Compound & Space group & System & Functional & Remark & Result & measured \\
\hline
RbNiRe2O8 & P-3 & - & PBE+U & - & energy of formation -1.98 eV per atom & - \\
WVO4 & I-4m2 & started as Imm2 & PBE & - & energy of formation -2.08 eV per atom & - \\
ordered Mg0.25Zn0.75O & Cc & biaxially strained by -2% in the (001) plane & HSE06@PBE & - & calculated band gap 3.16 eV & Mg0.25Zn0.75O (alloy, wurtzite, P63mc): band gap = 3.8 eV (film, 300 K, optical absorption) \\
CuAu-ordered silver indium diselenide & - & - & SevenNet-l3i5 (machine-learned potential) & - & bulk modulus 44 GPa & AgInSe2 (chalcopyrite, I-42d): bulk modulus = 42 GPa \\
brannerite-type cadmium metavanadate & - & biaxially strained by +3% in the (010) plane & revPBE & - & hole mass (harmonic mean over directions) 1.297 m_e & - \\
Ti2PbBaO6 & I4mm & biaxially strained by +1% in the (110) plane & PBE & - & lowest optical phonon at the zone centre (negative if imaginary) 82.69 cm⁻¹; mean electronic relative permittivity 5.657; long-wavelength refractive index (mean over directions) 2.378 & - \\
Ge7SeTe6 & R3 & biaxially strained by -2.4% in the (0001) plane & HSE06@PBE & - & calculated smallest direct gap 0.912 eV & - \\
Zr2PbBaO6 & Pmm2 & -2.4% uniaxial strain parallel to [100] & PET-OMat-S (machine-learned potential) & - & energy relative to the unstrained cell 5.567 meV/atom; uniaxial stress, positive in tension -4.750 GPa & - \\
ordered Sn0.25Ge0.25Si0.5O2 & Pm & P = 2.5 GPa & revPBE+D3(BJ) & - & mean electron mass 0.32 electron masses & - \\
ordered Ba0.5Sr0.5HfO3 & P4/mmm & +1.2% uniaxial strain parallel to [110] & PBEsol & - & volume 14.1 Å³ per atom & - \\
ZnSb2 & Pa-3 & - & PBEsol & - & volume 23.9 Å³ per atom & - \\
Sc3GaO6 & R32 & R32 order with 50% unlike pairs & MACE-MPA-0 (machine-learned potential) & - & volume 11.5 Å³ per atom & - \\
La3YO6 & Pm & -0.5% biaxial strain in the (001) plane & SevenNet-0 (machine-learned potential) & - & energy relative to the unstrained cell 0.180 meV/atom; mean in-plane stress, positive in tension -0.368 GPa & - \\
zirconium orthosilicate (ZrSiO4) & P21 & - & optB86b-vdW & doubtful & hole mass (harmonic mean over directions) 3.247 m_e & - \\
Hf3PbSe8 & Cmmm & -0.75% uniaxial strain parallel to [010] & PBEsol & - & lattice constant a 8.976 Å; lattice constant b 9.021 Å; lattice constant c 7.894 Å; density 7.140 g/cm³; mean distance to the nearest neighbour 2.616 Å; shortest distance from Hf to its first shell of neighbours 2.571 Å & - \\
SnCa & Cmcm & - & rSCAN & doubtful & mean Fermi velocity 4.117 10⁵ m/s & - \\